Task: estimate the DFT (r2SCAN) result for Pd7Cu2 (space group #162).
Answer: average net Bader charge per Pd atom -0.08 e and average net Bader charge per Cu atom 0.28 e

Task: estimate the r2SCAN+rVV10 result for CsGeI3 (space group C2/m).
Answer: average volume per atom 41 Å3/atom
Experimentally, CsGeI3 (R3m) has a volume of 42.79 Å³/atom (293 K, diffraction).

Task: estimate the DFT (r2SCAN) result for Na5GdMo4O16 (space group #88).
Answer: energy separation between the spin-up and spin-down valence band maxima 0.02 eV and energy separation between the spin-up and spin-down conduction band minima 0.01 eV

Task: estimate the DFT (r2SCAN) result for Sr2Zn15Al2 (space group #166).
Answer: plasma energy ħω_p 4.21 eV, rms electron group velocity at E_F 7.50 ×10⁵ m/s, ρλ 22.0 ×10⁻¹⁶ Ω m², smallest principal plasma frequency 4.15 eV, largest principal plasma frequency 4.32 eV and ρλ along the most favorable axis 20.6 ×10⁻¹⁶ Ω m²

Q: What does r2SCAN+rVV10 give for Rb3Sc3HfS8 (space group #166)?
A: The effective mass of electrons in the (001) plane is 0.61 m₀ and the m_e*[001] is 1.2 m₀.

Task: estimate the DFT (r2SCAN) result for TlIn2AlF6 (space group #2).
Answer: average atomic basin volume of thallium from Bader analysis 30.1 Å^3, average atomic basin volume of indium from Bader analysis 26.2 Å^3, average atomic basin volume of aluminum from Bader analysis 3.0 Å^3 and average atomic basin volume of fluorine from Bader analysis 13.9 Å^3

Q: What does DFT (r2SCAN) give for VRuIrAl (space group #216)?
A: The average net Bader charge per V atom is 1.27 e, the average net Bader charge per Ru atom is -1.18 e, the average net Bader charge per Ir atom is -2.22 e and the average net Bader charge per Al atom is 2.13 e.

Q: What does DFT (r2SCAN) give for ZnBe2F6 (space group #15)?
A: The size of the Be NMR quadrupolar coupling C_Q is 0.232 MHz and the max. NQR freq. (Be) is 0.126 MHz.

Q: What does r2SCAN+U give for ZnMnSiO4 (space group #63)?
A: The m_e*[001] is 0.32 m₀, the conduction-band effective mass along b is 0.40 m₀ and the electron effective mass along a is 0.43 m₀.

Task: estimate the r2SCAN+U shifted to the HSE06 gap result for Fe4B6O12S (space group #8).
Answer: zero-frequency electronic refractive index 1.83, optical dielectric constant 3.33, 589 nm refractive index 1.86, reciprocal dispersive power 33, direct-transition absorption onset at α = 1 × 10⁴ cm⁻¹ 3.58 eV and theoretical absorption edge offset above E_g 0.04 eV

Q: What does DFT (r2SCAN) give for Y2MgNi3Ge4 (space group #115)?
A: The bare conduction-electron plasma energy E_p is 4.50 eV, the lowest unscreened intraband plasma energy over electric-field directions is 3.01 eV, the first (lowest) plasmon energy is 16.04 eV, the solar absorptance α_s (opaque) is 45 %, the light transmittance τ_v of a 10 nm layer is 32 % and the width of the hyperbolic frequency range is 0.00 eV.

Task: estimate the DFT (r2SCAN) result for Pr4NdN5 (space group #79).
Answer: m*_DOS (electrons) 0.17 m₀, N_C (300 K) 1.7e+18 cm⁻³, gap to the next-higher conduction band 1.30 eV, m_h* 0.47 m₀, hole DOS mass m_dh 1.9 m₀ and valence-band effective DOS at room temperature 6.4e+19 cm⁻³

Task: estimate the r2SCAN+rVV10 result for Ba5GeBi2 (space group #62).
Answer: NN Ba–Ge separation 3.23 Å and NN Ba–Bi separation 3.60 Å

Task: estimate the r2SCAN+rVV10 result for In2ZrI6 (space group R-3).
Answer: m*_DOS (electrons) 4.0 m₀, N_C (300 K) 2e+20 cm⁻³, gap to the next-higher conduction band 0.00 eV, m_h* 0.87 m₀, hole DOS mass m_dh 4.7 m₀ and valence-band effective DOS at room temperature 2.5e+20 cm⁻³

Task: estimate the DFT (r2SCAN) result for Sr4CuIn3 (space group Pmm2).
Answer: Im ε_inter at ħω = 0.5 eV 41, Im ε_inter at ħω = 0.75 eV 32, Im ε_inter at ħω = 1 eV 21, Im ε_inter at ħω = 1.25 eV 18, Im ε_inter at ħω = 1.5 eV 17 and Im ε_inter at ħω = 2 eV 9.5

Task: estimate the r2SCAN+rVV10 result for Ag2ZnGeTe4 (space group #121).
Answer: Ag 4d partial density of states at the Fermi level per eV per Ag atom 0.015, Zn 3d partial density of states at the Fermi level per eV per Zn atom 0.001, Ge 4s partial density of states at the Fermi level per eV per Ge atom 0.011, Ge 4p partial density of states at the Fermi level per eV per Ge atom 0.001, Te 5s partial density of states at the Fermi level per eV per Te atom 0.001 and Te 5p partial density of states at the Fermi level per eV per Te atom 0.044